DFT results

With LDA, we obtain for InGaAsP in P-4m2, #115 (uniaxial [001] strain of -0.75%) a theoretical band gap of 0.18 eV. With LC-ωPBE, we obtain for MgZn4S4Se in R3m, #160 (ε_biax = +3% in the (0001) plane) a theoretical band gap of 7.50 eV. With AM05, we obtain for hexagonal-diamond germanium in P63/mmc, #194 a theoretical band gap of 0.00 eV. Calculations on LiCd2GaS4 in I-42m, #121 (ε_biax = +3% in the (001) plane) with TASK yield a theoretical band gap of 3.50 eV. Calculations on Ta4Cr in R-3m, #166 with r²SCAN+rVV10 yield a theoretical band gap of 0.00 eV. With HSEsol, we obtain for ScMg2 in Cmcm, #63 a theoretical band gap of 0.00 eV. Calculations on CaFeBiHfO6 in R3, #146 with PBEsol (remark: not the ground state) yield a theoretical band gap of 0.75 eV. With HSE06+D3(BJ), we obtain for ZrAuCl6 in P-1, #2 (ε_biax = -1% in the (010) plane) a theoretical band gap of 0.00 eV. With HSE06, we obtain for Cs2NaZnF6 in Fm-3m, #225 a theoretical band gap of 0.00 eV. With vdW-DF2, we obtain for 1T-TaTe2 in P-3m1 a theoretical band gap of 0.00 eV. When TaTe2 (C2/m) is measured, the band gap is 0 eV (metallic, no gap). With r2SCAN, we obtain for CuAu-ordered copper indium sulfide a theoretical band gap of 0.32 eV. Experimentally, CuInS2 (chalcopyrite) has a band gap of 1.5 eV (direct, rounded value). With PBEsol, we obtain for Pt2Mo-type VNi2 (ε_biax = +0.8% in the (010) plane) a theoretical band gap of 0.00 eV. Calculations on BaFeAsO6 in P312, #149 with r²SCAN+rVV10 (remark: not the ground state) yield a theoretical band gap of 1.22 eV. Calculations on NbMoPd in P4/nmm (-2% biaxial strain in the (001) plane) with TM yield a theoretical band gap of 0.00 eV. With HSE06, we obtain for SiGe4C in P3m1, #156 (at 3 GPa) a theoretical band gap of 0.00 eV. Calculations on NaAlP2Se3S3 in P1, #1 with HSE06+D3 yield a theoretical band gap of 3.22 eV.